compound	symmetry	case	method	remark	result	measured
YNbSi2	Pmc21	-	PET-OMAD-S (machine-learned potential)	-	G_Hill 75.67 GPa; Young's modulus E in the Hill approximation 189.2 GPa	-
SnS	Pnma	-0.8% biaxial strain in the (010) plane	GGA-PBEsol	doubtful: the k-points may have missed a band edge, or a crossing of bands	calculated electronic band gap 0.6 eV	unstrained SnS (Pnma): band gap = 1.01 eV (powder, diffuse reflectance spectroscopy)
monoclinic Nb2TiVO8	C2/m	applied [010]–[001] shear of +4.5%	GGA-PBE	-	average nearest-neighbour interatomic distance 1.998 Å; minimum distance from Nb to its nearest neighbors 2.002 Å; distance from Nb to its farthest first-shell neighbor 2.034 Å	-
rhombohedral Hf4S7Te	R3m	-	GGA-PBEsol	-	atomic volume 23 Å³/atom	-
orthorhombic Ru3Ir	Pmm2	-0.75% isotropic strain within the (010) plane	GGA-PBEsol	-	atomic volume 13 Å³/atom	-
rhombohedral TiTa2NbCo8	R3m	+1.6% [0001] uniaxial strain	MACE-MPA-0 (machine-learned potential)	-	energy difference ΔE with respect to the unstrained lattice 2.161 meV per atom; uniaxial stress (tension positive) 3.406 GPa	-
ZrTiSn2S8	-	isolated sheet, in-plane strain: +3%, biaxial	DFT-LDA	-	ionization potential (IP) 6.8 eV	-
W3S4Se2	-	isolated sheet	GGA-PBEsol	doubtful	ionization potential (IP) 5.3 eV	-
cubic SrMn3Ge4O12	Im-3	-	PBE+U	-	atomic volume 11 Å³/atom	-
gamma-tritin tetranitride	-	under 6 GPa pressure	GGA-PBEsol	-	unit cell dimension a 8.950 Å; crystallographic density D_x 7.637 g/cm3; average nearest-neighbour interatomic distance 2.098 Å; mean first-shell distance at the Sn site 2.140 Å	Sn3N4 (Fd-3m) at ambient pressure: a = 9.037 Å (powder, neutron diffraction); Sn3N4 (γ, spinel, Fd-3m) at ambient pressure: density = 7.42 g/cm³
tetragonal HgBiO2	P4mm	under 4 GPa pressure	r²SCAN	-	average DOS within approximately ±0.2 eV of the Fermi level 0.942 states/eV per atom; average v_F 1.760 10⁵ m/s	-
rhombohedral CSi3	R3m	-1.2% isotropic strain within the (0001) plane	GGA-PBE	-	out-of-plane strain normal to (0001) 0.863 %	-
orthorhombic MoTi3Si2Ge2	Pmm2	-	r²SCAN	-	crystallographic density D_x 5.956 g/cm3; average nearest-neighbour interatomic distance 2.635 Å; unit cell dimension a 3.044 Å; length of lattice vector b 8.190 Å; unit cell dimension c 4.932 Å; mean distance d_avg of the 12 nearest atoms from the Mo site 2.785 Å	-
orthorhombic Cu6GaPb	Pmm2	[100] axis strained by -3%, remaining dimensions unchanged	optB88-vdW	-	average DOS within approximately ±0.2 eV of the Fermi level 0.285 states/eV per atom; energy difference ΔE with respect to the unstrained lattice 7.605 meV per atom; uniaxial stress (tension positive) -5.800 GPa	-
orthorhombic Ag5CuSn2	Pmm2	-	GGA-PBE	-	E_form 0.0 eV per atom	-
cubic Sr2MnWO6	Fm-3m	in the Sr2CuWO6 lattice	HSEsol	-	maximum atom-resolved spin moment 4.472 μ_B	unstrained Sr2MnWO6 (P21/c): ordered moment = 4.54 μB (for Mn, 2.4 K, neutron powder diffraction)
monoclinic Pb4Mg4S7Se	Cm	+1% isotropic strain within the (100) plane	CHGNet 0.3.0 (machine-learned potential)	doubtful: it relaxed to a cell whose proportions differ from the given one's by over 8%	energy difference ΔE with respect to the unstrained lattice 0.264 meV per atom; ⟨σ_∥⟩ (tension positive) 0.172 GPa	-
rhombohedral BaAl2ZrO6	R32	-	MACE-MPA-0+D3(BJ) (machine-learned potential)	-	E_form -3.1 eV per atom	-
cubic palladium monoselenide	F-43m	-	r²SCAN	doubtful: it includes the strain energy of another functional's geometry	energy per atom referenced to the P42/m structure 279.5 meV per atom	-
CuAu-ordered Ga2AsP	P-4m2	+1% isotropic strain within the (001) plane	PBE0@PBE	-	calculated min. direct gap 2.087 eV	GaP0.5As0.5 (alloy, F-43m): smallest direct gap = 2.04 eV (polycrystal, 1e+17 carriers per cm³, 300 K, electroreflectance)
rhombohedral copper thiogallate	R-3m	-3% isotropic strain within the (0001) plane	SevenNet-l3i5 (machine-learned potential)	-	energy difference ΔE with respect to the unstrained lattice 14.26 meV per atom; ⟨σ_∥⟩ (tension positive) -4.940 GPa	-
delafossite AgTaN2	-	-1% isotropic strain within the (0001) plane	mBJ	-	calculated electronic band gap 1.6 eV	-
monoclinic TiCrN2	P2/m	applied [001]–[010] shear of +1.5%	GGA-PBEsol	-	magnetic moment per atom 0.5 μB per atom	-
tetragonal Ag2FBr	P4/nmm	-	PBE+D3	-	calculated min. direct gap 1.774 eV	-